Computed values

1. Mo₂S₃Se [P3m1, No. 156]: DFT-LDA average volume per atom 17.2 Å³/atom
2. AlNPSb [R3m, No. 160], on the lattice of GaAlNP: PET-MAD-S 1.6 (machine-learned potential) wavenumber of the lowest-lying optical phonon at the Brillouin zone centre (negative if imaginary) 84.34 cm^-1
3. Ga₃InO₆ [R32, No. 155]: GGA-PBE average volume per atom 10.8 Å³/atom
4. OSV [Cmmm, No. 65], at 8 GPa: GGA-PBEsol density of electronic states g(E) within roughly 0.2 eV on either side of the Fermi level 0.560 states/eV per atom, spin polarisation in the vicinity of the Fermi level 31.59 %, maximum atom-resolved spin moment 1.120 Bohr magnetons
5. NiSi2 [Fm-3m], -0.8% uniaxial strain along [001]: PET-OMAD-S (machine-learned potential) E_strain 0.309 meV atom⁻¹, σ_uniaxial (tensile > 0) -0.967 GPa
6. Mg₂O₈Ti₃ [P6₃mc, No. 186], -1.5% uniaxial strain along [0001]: rigid-ion Morse (force field) average volume per atom 11.1 Å³/atom
7. SiC [Cm]: PET-MAD-S 1.6 (machine-learned potential) formation enthalpy 0.63 eV/atom; vs measured: SiC (phase not stated): formation enthalpy = -65 kJ/mol (298 K)
8. BaO₆SnSrZr [P4/nmm, No. 129]: r2SCAN meta-GGA (remark: doubtful) effective mass of electrons 0.50 mₑ
9. MgO₂Sn [P4/nmm, No. 129]: SevenNet-l3i5+D3(BJ) (machine-learned potential) formation enthalpy -1.85 eV/atom
10. Cl₄Hf [P2/c, No. 13]: PBE+D3(BJ) a-axis lattice constant 6.308 Å, b-axis lattice constant 7.387 Å, c-axis length 6.175 Å, mass per unit volume 3.899 g cm⁻³, mean nearest-neighbour distance 2.376 Å, conventional-cell β 108.6 degrees; vs measured: a = 6.327, b = 7.377, c = 6.2 Å (diffraction, on the paper's own axes), density = 3.9 g/cm³
11. hexagonal La₂O₂S [P-3m1, No. 164], +1.2% biaxial strain in the (11-20) plane: GGA-PBEsol static dielectric constant 16.9
12. SeSn, two-dimensional structure, +1% biaxial strain in its plane: HSE03 (remark: doubtful: the k-points may have missed a band edge, or a crossing of bands) calculated Eg 1.16 eV
13. Sn2GeSi [Pmm2]: DFT-LDA average volume per atom 26.9 Å³/atom
14. 2H-GeSi: optB88-vdW average volume per atom 22.2 Å³/atom
15. NbSi₄Ta₃ [Pmmm, No. 47], at 5 GPa: GGA-PBE density of electronic states g(E) within roughly 0.2 eV on either side of the Fermi level 0.404 states/eV per atom
16. CoAgCu [Imm2], at 1.5 GPa: GGA-PBEsol average volume per atom 12.8 Å³/atom
17. InN₂Sc [R-3m, No. 166], +1.5% biaxial strain in the (0001) plane: GGA-PBEsol a-axis lattice constant 3.301 Å, c-axis length 15.44 Å, mass per unit volume 6.423 g cm⁻³, mean nearest-neighbour distance 2.281 Å, shortest Sc–neighbor distance in the first coordination shell 2.262 Å, distance from Sc to its farthest first-shell neighbor 2.262 Å
18. AsBrPbSr [Pmm2, No. 25]: PBE+D3(BJ) average volume per atom 42.3 Å³/atom
19. rhombohedral Sb [R-3m, No. 166], +1% uniaxial strain along [11-20]: r2SCAN meta-GGA (remark: doubtful) density of electronic states g(E) within roughly 0.2 eV on either side of the Fermi level 0.055 states/eV per atom
20. BaCe₂O₆Sn [R3, No. 146], on the lattice of Ce2SnPbO6: r2SCANh calculated Eg 2.43 eV
21. ClNZr₂ [P-6m2, No. 187], -1.2% biaxial strain in the (0001) plane: GGA-PBE ε⊥ (normal to the (0001) plane) 0.507 %
22. rock-salt InN [Fm-3m]: GGA-PBEsol (remark: doubtful) average volume per atom 12.6 Å³/atom; vs measured: InN (P63mc): volume = 15.39 Å³/atom (diffraction)
23. BaAlGeH [P3m1]: PET-MAD-S 1.6 (machine-learned potential) wavenumber of the lowest-lying optical phonon at the Brillouin zone centre (negative if imaginary) 112.6 cm^-1
24. corderoite (Hg3S2Cl2) [I213], at 2 GPa: GGA-PBE wavenumber of the lowest-lying optical phonon at the Brillouin zone centre (negative if imaginary) 26.22 cm^-1
25. BCr [Pnma, No. 62]: GGA-PBEsol formation enthalpy -0.54 eV/atom; vs measured: BCr (Cmcm): formation enthalpy = -75.31 kJ/mol (298 K)
26. CaKO₆TaZr [F-43m, No. 216], at 4 GPa: GGA-PBEsol average volume per atom 13.0 Å³/atom
27. O₆Pb₂TiZr [Pmm2, No. 25], +3.6% biaxial strain in the (001) plane, other dimensions held: SevenNet-l3i5 (machine-learned potential) E_strain 29.18 meV atom⁻¹, average in-plane stress (tensile positive) 8.222 GPa
28. MoN₂Ti [P-6m2, No. 187]: PET-OMAD-S (machine-learned potential) (remark: without LO-TO splitting) highest optical phonon frequency at Γ 605 cm^-1
29. O₆PbSnTi₂ [P4/mmm, No. 123]: MACE-MPA-0 (machine-learned potential) formation enthalpy -2.39 eV/atom
30. 1T-SSeSn: PBE+D3(BJ) elastic constant C33 30.44 GPa, elastic constant C44 10.85 GPa
31. beta-N₄Si₃, +1.2% uniaxial strain along [1-100]: PET-OMat-S (machine-learned potential) average volume per atom 10.7 Å³/atom; vs measured: unstrained N4Si3 (P63/m): volume = 10.39 Å³/atom (150 K, diffraction)
32. anti-K2NiF4-type As₂Ba₄O, +0.8% biaxial strain in the (100) plane: GGA-PBEsol harmonic mean of the directional hole effective masses 0.251 mₑ, E_strain 1.197 meV atom⁻¹, average in-plane stress (tensile positive) 0.755 GPa